DFT results

CaMg₃Se₄ (calcium magnesium selenide) in Pm, no. 6
functional: HSEsol
formation enthalpy: -1.52 eV atom⁻¹

perovskite potassium nickel trifluoride
functional: PBE0
calculated energy gap: 7.00 eV
experiment: band gap 6.2 eV (cubic perovskite, approximate value)

aluminum oxychloride (AlOCl) in Pmmn, no. 59
functional: r2SCAN+rVV10
ρ: 2.95 g/cm3
E_hull (compound itself excluded from the hull): 5 meV atom⁻¹
E_coh per atom: 5.33 eV atom⁻¹
experiment: density 2.6 g/cm³ (powder, X-ray density, X-ray diffraction)

Cr₃N₂ (chromium nitride) in I4/mmm, no. 139, no spin
functional: DFT (PBE)
formation enthalpy: -0.31 eV atom⁻¹

Li₇Si₂B₃O₁₂ in P4̄, no. 81
functional: hybrid DFT (HSE06)
calculated E_g (direct): 8.08 eV

HgO in I4/m
functional: r2SCAN+rVV10
formation enthalpy: -0.35 eV atom⁻¹
experiment: HgO (montroydite, Pnma): formation enthalpy -21.7 kcal/mol (red form)

Ta₄V₂Ni₃Si₃ (tantalum vanadium nickel silicide) in Amm2, no. 38
functional: DFT (r2SCAN)
remark: the magnetic order is undecided
total magnetic moment per atom: 0.09 μ_B/atom

alpha-tin monosulfide
functional: DFT (r2SCAN)
ion-clamped dielectric constant (r²SCAN): 11.13
experiment: electronic permittivity 14 (single crystal, along c, 300 K, oscillator fit to polarised far-infrared reflectivity)